At the DFT-LDA level, plumbous bromide (space group Cmce) shows a volume of 33.0 Å³ per atom. Experimentally, PbBr2 (Pnma) has a volume of 30.32 Å³/atom (diffraction).
According to PET-OMat-S (machine-learned potential), Hg2SSe (space group R3m) has a volume of 28.9 Å³ per atom.
At the DFT-LDA level, PtCoHf2Si4 (space group Pm) (+1.5% biaxial strain in the (001) plane) shows a volume of 15.2 Å³ per atom.
At the GGA-PBEsol level, Hf3Nb3C4 (space group P3m1) (at 16 GPa) shows a volume of 12.9 Å³ per atom.